First-principles data

| crystal | space group | case | functional | remark | result | expt. |
|---|---|---|---|---|---|---|
| ReMoW2Se4S4 | - | two-dimensional crystal | MACE-MPA-0 (machine-learned potential) | - | ΔE_f -0.61 eV/atom | - |
| GaTe | R3m | sheet, 4 layers | PET-OMat-S+D3(BJ) (machine-learned potential) | - | cleavage energy E_cl 0.32 J m⁻² | - |
| SnGe2SiO8 | Cmm2 | Bi_{Ge} center (site 1 of 2), on 1 of 4 sublattice sites | DFT (LDA) | doubtful | net spin magnetic moment per cell 0.000 μB; largest on-site spin moment 0.000 μB | - |
| SnPbSSe | R3m | - | DFT-PBEsol | - | atomic volume 25.9 Å³/atom | - |
| Ni2CaSi2(100) surface | I4/mmm | 8.0 Å thin film | DFT (LDA) | - | surface energy γ 1.69 J m⁻² | - |
| Hf3Zr2N5 | C2/m | Mo substituting for Hf (site 2 of 2), 1 in 9 | DFT-PBEsol | - | N(E) within ~0.4 eV of E_F 0.297 states/eV per atom | - |
| W3Al | Immm | - | DFT-r2SCAN | - | crystallographic density D_x 15.41 g cm⁻³; mean NN distance 2.678 Å; lattice constant a 3.199 Å; b lattice parameter 4.434 Å; c lattice constant 8.793 Å; W–neighbour distance averaged over the 8 closest atoms 2.718 Å | - |
| wurtzite zinc telluride | P63mc | In_{Zn} center, on 1 of 18 sublattice sites | DFT-PBEsol | - | lattice constant a 4.324 Å; c lattice constant 7.074 Å; mean dopant–neighbour distance over the 4 closest atoms 2.866 Å; ΔV_atom/V_atom 2.343 % | - |
| ordered Sc0.5In0.5N | C2/m | - | DFT (LDA) | - | min. internuclear distance 2.193 Å | - |
| InGaZnO4 | R3m | neutral Zn vacancy, 28-atom cell | DFT-r2SCAN | - | net spin magnetic moment per cell 2 μB; largest on-site spin moment 0.447 μB | - |
| damiaoite (In2Pt) | - | (111) face, 14.9 Å thin film | revPBE | - | workfunction 3.93 eV | - |
| 2H-tungsten telluride | P63/mmc | - | PBE0@PBE | - | theoretical max. energy gap near E_F 1.848 eV; theoretical HOMO-LUMO gap 1.848 eV | WTe2 (1T' monolayer, Pmn21): band gap = 0.06 eV (monolayer, film, ARPES) |
| R-Nb2O5 | C2/m | (110) surface, 11.0 Å film | HSE06@PBE | - | VBM depth below vacuum 7.84 eV | Nb2O5 (phase not stated): ionisation energy = 7.79 eV |
| Co4NbTi | F-43m | - | DFT (LDA) | - | N(E) within ~0.4 eV of E_F 1.404 states/eV per atom | - |
| ordered TlCl0.5Br0.5 | R-3m | - | DFT-PBEsol | - | lattice constant a 4.549 Å; c lattice constant 22.24 Å; crystallographic density D_x 6.551 g cm⁻³; mean NN distance 3.190 Å; min. internuclear distance 3.164 Å | - |
| SnIn | Pm-3m | - | DFT-PBEsol | - | atomic volume 25.9 Å³/atom | - |
| Sn2ZrSeS5 | - | two-dimensional crystal | rSCAN | doubtful | EA 5.65 eV | - |
| barium disilicide(11-20) surface | P6/mmm | 6.2 Å thin film | PW91 | - | N(E) within ~0.2 eV of E_F 0.450 states/eV per atom | - |
| molybdenum mononitride | - | (11-20) surface slab, film thickness ~9 Å | DFT-PBE | - | N(E) within ~0.2 eV of E_F 0.628 states/eV per atom | - |
| Al2YN3(10-10) surface | P-3m1 | 8.1 Å thin film | DFT-r2SCAN | doubtful: it includes the strain energy of another functional's geometry | surface energy γ 2.72 J m⁻² | - |
| Ge7Si5 | P3m1 | neutral Ge vacancy (site 4 of 7), 48-atom cell | DFT-HSE06 | doubtful: the moment doesn't fit the electron count, so bands are partly filled on this k-mesh | net spin magnetic moment per cell 0.999 μB; largest on-site spin moment 0.193 μB | - |
| Hf3Rh3Si2Ge | P3 | Ga substituting for Si (next to 3 Hf and 6 Rh), 1 in 6 | DFT (LDA) | - | N(E) within ~0.4 eV of E_F 0.564 states/eV per atom | - |
| α-LiAlO2 | R-3m | neutral F interstitial, 28-atom cell | DFT (LDA) | - | max. displacement of host atoms 0.449 Å | - |
| Sc2InN3 | - | (001) film, about 10 Å thick ({110} on the underlying cubic axes) | DFT-PBE | - | VBM depth below vacuum 3.71 eV | - |
| Zn2C | Pnnm | Co_{Zn} center, on 1 of 16 sublattice sites | DFT-PBEsol | - | lattice constant a 4.713 Å; b lattice parameter 4.713 Å; c lattice constant 3.253 Å; mean dopant–neighbour distance over the 3 closest atoms 1.905 Å; ΔV_atom/V_atom -1.780 % | - |
| cubic vacancy-ordered double perovskite rubidium hexaiodostannate | - | - | DFT-PBEsol | doubtful | G_H 2.57 GPa; VRH Young's modulus 7.20 GPa; elastic modulus C11 12.62 GPa; elastic modulus C12 12.29 GPa; elastic modulus C44 7.78 GPa; Poisson's ratio (Hill) 0.403 | - |
| copper cobalt sulfide | I41/amd | Ag_{Cu} center, on 1 of 4 sublattice sites | rev-vdW-DF2 | doubtful: it includes the strain energy of another functional's geometry | substitution energy E_sub 0.88 eV | - |
| GeSi3C3Sn | P3m1 | - | DFT-PBE | - | N(E) within ~0.2 eV of E_F 0.162 states/eV per atom | - |
| AuSrSi3 | I4mm | - | DFT-r2SCAN | - | lattice constant a 4.415 Å; c lattice constant 9.957 Å | a = 4.409, c = 9.947 Å |
| BiTlSeTe | R3m | - | PET-OMAD-S (machine-learned potential) | - | compression modulus 35 GPa | - |
| orthorhombic thallous iodide | - | two-dimensional crystal, 1 monolayer | rev-vdW-DF2 | - | VBM depth below vacuum 5.38 eV | TlI (Cmcm): ionisation energy = 5.6 eV (photoelectric emission) |
| InAlP2 | P-4m2 | neutral In-on-Al antisite, 32-atom cell, from the pure elements | DFT (LDA) | doubtful: it includes the strain energy of another functional's geometry | formation energy 0.69 eV | - |